Simulation summary

intermetallic YIrPtAl2 in I4mm, tetragonal
functional: PBE
volume per atom: 18.4 Å3/atom

NaBa4Bi3O12 (sodium barium bismuth oxide) in Im-3m, cubic
functional: r²SCAN
volume per atom: 15.7 Å3/atom

barium manganese fluoride in Cmc2_1, orthorhombic
functional: PBE
volume per atom: 16.5 Å3/atom
expt.: volume = 16.13 Å³/atom (296 K, diffraction)

orthorhombic silver tantalate in Cmcm, orthorhombic
functional: r²SCAN
volume per atom: 12.1 Å3/atom
expt.: AgTaO3 (R3c): volume = 12.10 Å³/atom (diffraction)

K2CO3 in Fmm2
functional: r²SCAN
volume per atom: 18.8 Å3/atom
expt.: K2CO3 (P21/c): volume = 15.66 Å³/atom (diffraction)

Bi4NiCoO8 (bismuth nickel cobalt oxide) in P-4, tetragonal
functional: r²SCAN+U
volume per atom: 15.8 Å3/atom

Li5Fe2N4 in I222
functional: PBE
volume per atom: 9.5 Å3/atom

intermetallic Pt2CuCd in P4/mmm, tetragonal
functional: r²SCAN
volume per atom: 15.3 Å3/atom

Na2Mn3F8 in R-3m
functional: PBE
volume per atom: 14.9 Å3/atom

CsYCdSe3 (cesium yttrium cadmium selenide) in Cmcm, orthorhombic
functional: r²SCAN
volume per atom: 32.1 Å3/atom
expt.: volume = 30.91 Å³/atom (153 K, diffraction)

Eu2SiN3 in Cmce
functional: r²SCAN+rVV10
volume per atom: 13.8 Å3/atom
expt.: volume = 13.94 Å³/atom (200 K, diffraction)

KCH3 in P6_3mc, hexagonal
functional: r²SCAN
volume per atom: 12.6 Å3/atom